(112̄0) KO₃Br surface in #160, t_film = 8.9 Å by HSEsol => conduction band minimum below the vacuum level 2.03 eV
Ti₂AlAs (titanium aluminum arsenide) in #44, (100) surface plane, t_film = 5.1 Å by PBE => mean density of states in a window of roughly ±0.2 eV centred on EF 1.047 states/eV per atom
Cu3Si in I4/mmm, (100) surface, 3.6 Å film by PBEsol => WF 4.43 eV
Ga₃AlAs₂Bi₂ in #6 by PET-OMat-S (machine-learned potential) => ΔHf -0.10 eV/atom
NbSnS₂ (niobium tin sulfide) in #194, substitutional P on the S site, 1 out of 16 by PBEsol => a 3.304 Å, c 17.29 Å, mean dopant-site bond length (CN = 3) 2.472 Å, relative change in mean atomic volume 0.269 %
(112̄0) Pb₂SSe surface in #166, t_film = 6.5 Å by PBEsol => WF 4.43 eV
TaWO₄ (tantalum tungsten oxide) in #65, substitutional Br on the O site (next to 2 Ta and 1 W), 3.12% Br-doped by r²SCAN+rVV10 (remark: doubtful: the cell isn't fully relaxed) => mean density of states in a window of roughly ±0.4 eV centred on EF 0.402 states/eV per atom
Na₂PdC₂ (sodium palladium carbide) in #164, (112̄0) surface plane, t_film = 8.9 Å by PBE => conduction band minimum below the vacuum level 3.02 eV
(100) α-magnesium hydride surface in #136, t_film = 13.5 Å by PBE => slab thickness between the outermost nuclei 13.30 Å, minimum distance between any two atoms 1.881 Å
yttrium monochloride in #166, nanosheet, 2-layer slab by r²SCAN+D3(BJ) => energy of cleavage 0.23 J m-2
PtGe2 in Pnnm, (001) surface, 7.3 Å film by PET-OMat-S (machine-learned potential) => surface energy σ 0.92 J m-2
Nb₂CN in #44, neutral N-site vacancy, 32-atom supercell, elemental reference states by PBE => energy of formation 3.19 eV
SnBiSbTe₄ in #12, nanosheet, 2-layer slab by rev-vdW-DF2 => avg. NN distance rNN 3.077 Å, thickness between the outermost atoms 25.19 Å, mean interlayer d-spacing 13.95 Å
Sc5Al3N8 in P-6m2, neutral N vacancy (site 2 of 5), 48-atom cell by r2SCAN (remark: doubtful: the moment doesn't fit the electron count, so bands are partly filled on this k-mesh) => net spin magnetic moment per cell 0.500 μB, highest spin magnetic moment among all atomic sites 0.056 μB
(110) intermetallic ScTaGaAl surface in #25, t_film = 9.4 Å by PBEsol => avg. NN distance rNN 2.731 Å, slab thickness between the outermost nuclei 7.599 Å, minimum distance between any two atoms 2.597 Å
lithium nitride hydride in #88 by PBEsol => V/N 9.5 Å³/atom; vs experiment: volume = 9.79 Å³/atom (293 K, diffraction)